{"compound": "omega-phase titanium", "method": "DFT (PBE)", "elastic modulus C13 [GPa]": 51.54, "elastic modulus C33 [GPa]": 248.4, "elastic modulus C44 [GPa]": 54.28, "Poisson's ratio (Voigt–Reuss–Hill average)": 0.266, "longitudinal wave velocity of the polycrystalline aggregate [km/s]": 6.468, "S-wave velocity of the polycrystalline material [km/s]": 3.651, "experiment": "C13 = 60.8 GPa (300 K, measured polycrystal stiffness), C33 = 228.4 GPa (300 K, measured polycrystal stiffness), C44 = 70.5 GPa (300 K, measured polycrystal stiffness); Ti (P63/mmc): longitudinal speed of sound = 6070 m/s, or 6.07 km/s (298 K), transverse speed of sound = 3.12 km/s (commercially pure); Ti (alpha, hcp, P63/mmc): Poisson's ratio = 0.33 (commercially pure)"}
{"compound": "WSiC2", "space_group": "P3m1", "method": "PW91", "mean density of states in a window of roughly ±0.2 eV centred on EF [states/eV per atom]": 0.384}
{"compound": "CrMoN2", "space_group": "P-3m1", "method": "SevenNet-l3i5 (machine-learned potential)", "elastic modulus C44 [GPa]": 113.0, "Poisson's ratio (Voigt–Reuss–Hill average)": 0.315, "longitudinal wave velocity of the polycrystalline aggregate [km/s]": 7.500, "S-wave velocity of the polycrystalline material [km/s]": 3.898, "Debye temperature from elastic constants [K]": 613.8}
{"compound": "MnCu3", "space_group": "Cmmm", "system": "uniaxially strained by +0.75% along [010]", "method": "DFT (PBEsol)", "remark": "not the ground state", "volume per atom [Å3/atom]": 12}
{"compound": "yttrium sesquioxide", "space_group": "P-42_1c", "system": "+0.8% biaxial strain parallel to (110)", "method": "TPSS", "calculated bandgap [eV]": 3.7, "experiment": "unstrained Y2O3 (Ia-3): band gap = 5.6 eV (approximate value)"}
{"compound": "MoTi3Si4", "space_group": "Pmmm", "method": "DFT (r2SCAN)", "mean density of states in a window of roughly ±0.2 eV centred on EF [states/eV per atom]": 0.545}
{"compound": "Si5Ge7", "space_group": "C2", "method": "DFT (PBEsol)", "hole effective mass mh* harmonically averaged over directions [m_e]": 0.294}
{"compound": "orthorhombic tridymite (SiO2)", "space_group": "C2221", "method": "DFT (PBEsol)", "lowest optical phonon frequency at Γ (imaginary shown as negative) [1/cm]": 43.40, "one-third of the trace of the high-frequency dielectric tensor": 2.215, "experiment": "SiO2 (α-quartz, P3121): electronic permittivity = 2.4"}
{"compound": "rock-salt SnSb", "space_group": "Fm-3m", "method": "MS2", "remark": "doubtful", "mean density of states in a window of roughly ±0.2 eV centred on EF [states/eV per atom]": 0.430}
{"compound": "NbTaC", "space_group": "R3m", "method": "SevenNet-0 (machine-learned potential)", "Hill shear modulus [GPa]": 66.48, "polycrystalline Young's modulus (Hill) [GPa]": 182.3, "elastic modulus C11 [GPa]": 332.3, "elastic modulus C12 [GPa]": 173.2, "elastic modulus C13 [GPa]": 188.0, "elastic modulus C33 [GPa]": 357.2}
{"compound": "AlGaCdS4", "system": "ultrathin sheet", "method": "DFT (r2SCAN)", "remark": "doubtful", "E_vac − EF [eV]": 6.8}
{"compound": "CoPdSi2", "space_group": "P21", "system": "+0.8% biaxial strain in the (001) plane", "method": "DFT (PBE)", "volume per atom [Å3/atom]": 13}
{"compound": "ordered Hf0.25Ti0.75O2", "space_group": "C2/m", "system": "under uniaxial strain of +1.5% in the [001] direction, other dimensions fixed", "method": "DFT (r2SCAN)", "remark": "doubtful", "effective mass of electrons [m_e]": 1.00}
{"compound": "GeGaSbSe4", "space_group": "I-4m2", "method": "PET-OMat-S (machine-learned potential)", "remark": "without LO-TO splitting", "highest optical phonon frequency at Γ [1/cm]": 217}
{"compound": "vanadium(IV) sulfide", "system": "ultrathin sheet, biaxial strain ε∥ = +1.2%", "method": "DFT-LDA", "remark": "doubtful", "mean density of states in a window of roughly ±0.2 eV centred on EF [states/eV per atom]": 0.786, "largest atomic spin magnetic moment [μB]": 0.000}
{"compound": "Sb2CoAlO6", "space_group": "Pmm2", "method": "rev-vdW-DF2", "E_f [eV per atom]": -1.7}
{"compound": "InAgO", "space_group": "Pma2", "system": "+1.6% uniaxial strain along [010]", "method": "optB88-vdW", "mean density of states in a window of roughly ±0.4 eV centred on EF [states/eV per atom]": 0.151}
{"compound": "niobium diarsenide", "space_group": "I4/mmm", "method": "vdW-DF-cx", "remark": "doubtful: it includes the strain energy of another functional's geometry", "E_f [eV per atom]": -0.4}
{"compound": "AgCrZrS4", "space_group": "P2/m", "method": "DFT (PBEsol)", "calculated density [g/cm³]": 4.633, "mean nearest-neighbour distance [angstrom]": 2.458, "unit-cell edge length a [angstrom]": 6.028, "lattice constant b [angstrom]": 3.549, "length of lattice vector c [angstrom]": 6.358, "angle β between the conventional lattice vectors a and c [°]": 91.33}
{"compound": "2H-gallium monophosphide", "system": "+1.5% biaxial strain parallel to (0001)", "method": "PET-OMAD-S (machine-learned potential)", "volume per atom [Å3/atom]": 21, "experiment": "unstrained GaP (F-43m): volume = 20.24 Å³/atom (diffraction)"}
{"compound": "AuNiSn2", "space_group": "P-6m2", "system": "-2.4% biaxial strain parallel to (0001)", "method": "DFT (PBE)", "unit-cell edge length a [angstrom]": 4.059, "length of lattice vector c [angstrom]": 11.17, "calculated density [g/cm³]": 10.28, "mean nearest-neighbour distance [angstrom]": 2.648, "minimum first-shell coordination distance d_min of Au [angstrom]": 2.741, "longest Au bond length in the first coordination shell [angstrom]": 3.188}
{"compound": "ordered Sn0.5Si0.5O2", "space_group": "Pmmm", "system": "pressurized to 20 GPa", "method": "DFT (PBE)", "longest Sn bond length in the first coordination shell [angstrom]": 2.023, "volume strain εV [%]": -7.678}
{"compound": "Zr3Ge3N8", "space_group": "C2", "method": "AM05", "effective mass of electrons [m_e]": 0.67}
{"compound": "Ga4Al2P3Sb3", "space_group": "P-4m2", "method": "DFT (PBE)", "remark": "doubtful: the gap is so narrow that the bands may be inverted", "effective mass of electrons [m_e]": 0.05}
{"compound": "GaAl2P3", "space_group": "P3m1", "system": "-1.5% biaxial strain in the (11-20) plane", "method": "DFT (PBEsol)", "hole effective mass mh* harmonically averaged over directions [m_e]": 0.295, "total energy per atom referenced to zero strain [meV/atom]": 5.256, "half-trace of the in-plane stress tensor (compression negative) [GPa]": -2.721}
{"compound": "L11 PdAg", "space_group": "R-3m", "method": "MACE-MPA-0 (machine-learned potential)", "E_f [eV per atom]": -0.1}
{"compound": "Mn3SO6", "space_group": "R-3", "method": "DFT (PBE)", "remark": "not the ground state", "calculated density [g/cm³]": 4.483, "mean nearest-neighbour distance [angstrom]": 1.837, "unit-cell edge length a [angstrom]": 8.543, "length of lattice vector c [angstrom]": 10.30, "average distance from the S site to its 6 nearest neighbors [angstrom]": 1.715}
{"compound": "NaAgO", "space_group": "F-43m", "system": "-1% biaxial strain parallel to (001)", "method": "DFT (PBEsol)", "total energy per atom referenced to zero strain [meV/atom]": 1.556, "half-trace of the in-plane stress tensor (compression negative) [GPa]": -1.558}
{"compound": "MgZnSe2", "space_group": "R3m", "system": "+0.75% biaxial strain in the (0001) plane", "method": "DFT-LDA", "unit-cell edge length a [angstrom]": 4.071, "length of lattice vector c [angstrom]": 19.83, "calculated density [g/cm³]": 4.333, "mean nearest-neighbour distance [angstrom]": 2.454, "minimum first-shell coordination distance d_min of Mg [angstrom]": 2.514, "longest Mg bond length in the first coordination shell [angstrom]": 2.554}
{"compound": "PbSiGe2", "space_group": "P-4m2", "method": "PET-OMat-S (machine-learned potential)", "bulk modulus K [GPa]": 48}
{"compound": "hexagonal delafossite ScCuO2", "method": "DFT (PBEsol)", "lowest optical phonon frequency at Γ (imaginary shown as negative) [1/cm]": 50.30}
{"compound": "indium(II) telluride", "system": "ultrathin sheet", "method": "HSE06@PBE", "calculated bandgap [eV]": 1.9}